MnWBr4 (P1); r2SCAN+U+rVV10; formation energy: -0.67 eV/atom
UAuSb2 (P4/nmm); r²SCAN (remark: the magnetic order is undecided); magnetic moment: 0.66 μB/atom [experiment: saturation moment per atom = 0.2 μB (1.9 K, spontaneous magnetization)]
Ca3Mg3N4 (P3m1); HSE06; computed band gap: 2.19 eV
Mg2O(SO4) (I41/amd), treated as non-magnetic; r²SCAN; density: 3.00 g/cm³; cohesive energy: 4.83 eV/atom
HfMnNi2 (Fm-3m), transition: Curie; r2SCAN linear response; mean-field Curie temperature by linear response: 444 K; Curie-Weiss temperature by linear response: 444 K; magnon bandwidth by linear response: 72 meV
CaLaW4Si4C2 (Cmmm), treated as non-magnetic; r²SCAN; formation energy: -0.34 eV/atom
ThAu2Ge2 (I4/mmm); r²SCAN; magnetic moment: 0.00 μB/atom
CaEu2H5Br (R3m); r²SCAN; volume: 15.6 Å³/atom
LiBaTe2 (P4/nmm); PBE; magnetic moment: 0.00 μB/atom
KCuF4 (P4/mbm); r2SCAN+rVV10; largest atomic moment: 1.12 μB; magnetisation: 0.00 T; lead of parallel spins over the best other order: -208.1 meV per magnetic atom
NbI3 (Cc); r2SCAN+rVV10 (remark: the magnetic order is undecided); largest atomic moment: 0.69 μB; magnetisation: 0.08 T; size of the spin polarisation at Fermi level: 100 %; lead of parallel spins over the best other order: 4 meV per magnetic atom
tetragonal Mn2RhSn (I-4m2); PBE; magnetic moment: 0.18 μB/atom [experiment: saturation moment per atom = 0.4925 μB (inverse tetragonal Heusler, 1.8 K, SQUID magnetometry)]
rutile SnO2 (P42/mnm); r²SCAN; bulk modulus: 207 GPa [experiment: bulk modulus = 212.3 GPa (cassiterite (rutile structure), 298 K, adiabatic)]
Rb2Mg(CO3)2 (R-3m); r2SCAN+rVV10; volume: 12.8 Å³/atom
CsPbF3 (R3c); PBEsol, Reuss's bound at 300 K; Reuss bulk modulus at 300 K by PBEsol: 31 GPa
A-Gd2O3; r2SCAN+rVV10; largest atomic moment: 6.83 μB; magnetisation: 0.00 T; lead of parallel spins over the best other order: -5 meV per magnetic atom
LuNpF6 (Pmn21); r²SCAN (remark: the magnetic order is undecided); magnetic moment: 0.00 μB/atom
PbO (R3); r2SCAN with spin-orbit coupling; spin splitting at the valence edge in r2SCAN: 23 meV; Rashba coefficient of the valence edge in r2SCAN: 0.20 eV Å; share of the valence edge's spins on one axis in r2SCAN: 42 %; overall share of the valence edge's spins on one axis in r2SCAN: 42 %; spin splitting at the conduction edge in r2SCAN: 170 meV
Ti3Rh (Fm-3m); PBE; volume: 15.7 Å³/atom
AlVMo2O6 (R-3); r2SCAN+U; density: 5.74 g/cm³; energy above competing phases: 14 meV/atom
SrCO3 (P212121); r²SCAN; formation energy: -2.41 eV/atom [experiment: SrCO3 (Pnma): formation enthalpy = -1220.1 kJ/mol (298 K)]
Mn3CoSi (P213); r2SCAN+rVV10 (remark: the magnetic order is undecided); magnetic moment: 0.68 μB/atom
YCo2BeB5 (Imm2); PBE; volume: 9.2 Å³/atom
Cr2VO7 (P21); r2SCAN+U; computed least direct gap: 1.47 eV